DFT results

Rb2NiBr6 (space group Fm-3m) was studied in r2SCAN with spin-orbit coupling, where its valley splitting energy at the top of the valence band with the r2SCAN meta-GGA equals 0.000 meV. Within r2SCAN+rVV10, zinc-blende manganese telluride is found to have a crystallographic density D_x of 4.91 g/cc and an atomisation energy per atom of 3.52 eV per atom. Measurements on MnTe (P63/mmc) find a cohesive energy of 585 kJ/mol (heats of formation). Measurements on MnTe (hexagonal, P63/mmc) find a density of 6 g/cm³ (298 K). Within HSE06, BaPb2MgF8 (space group P4/mmm) is found to have a formation enthalpy of -3.1 eV per atom. titanium dioxide (space group Fd-3m) was studied in r2SCAN, where its crystallographic density D_x equals 3.63 g/cc and its atomisation energy per atom equals 6.57 eV per atom. In experiments on TiO2 (phase not stated), the cohesive energy is 6.59 eV per atom (atomization enthalpy at 298 K, from measured heats, thermochemical cycle). In experiments on TiO2 (tetragonal 4/mmm), the density is 4250 kg/m³ (single crystal). Within r2SCAN, CdPdF6 (space group R-3) is found to have a V/N of 14 Å³/atom. Measurements on CdPdF6 (R-3) find a volume of 13.40 Å³/atom (diffraction). Zr2S3 (space group P63/mmc) was studied in r2SCAN+rVV10, where its V/N equals 21 Å³/atom. Within r2SCAN, Cs2TlSrBr5 (space group C2) is found to have a crystallographic density D_x of 4.20 g/cc, an energy above the lowest-energy combination of other phases of 28 meV atom⁻¹ and an atomisation energy per atom of 3.24 eV per atom. Within HSE06, NBBF (space group P321) is found to have a calculated energy gap of 7.2 eV. Within r2SCAN0, NaLiBa2F6 (space group Fm-3m) is found to have a formation enthalpy of -3.8 eV per atom. Within r2SCAN+U, Ba2NiTcO6 (space group R-3m) is found to have a formation enthalpy of -2.3 eV per atom. Co2NiAl (space group P4/mmm) was studied in r2SCAN, where its crystallographic density D_x equals 7.48 g/cc, its energy above the lowest-energy combination of other phases equals 93 meV atom⁻¹, its atomisation energy per atom equals 4.67 eV per atom and its D(E_F) equals 0.70 per eV per atom. SrCdSb2 (space group C2/m) was studied in r2SCAN+rVV10, where its calculated energy gap equals 0.0 eV. Within r2SCAN+rVV10, LaAuGa2 (space group Cmcm) (spin polarization neglected) is found to have a calculated energy gap of 0.0 eV. Tl2SrO2F4 (space group Ccce) was studied in r2SCAN, where its magnetic moment per atom equals 0.0 μB/atom. Sr2CaBe3Ge3 (space group P-6m2) was studied in r2SCAN, where its formation enthalpy equals -0.5 eV per atom. Within HSEsol, rubidium tetrafluoroaurate (space group I4/mcm) is found to have a magnetic moment per atom of 0.0 μB/atom.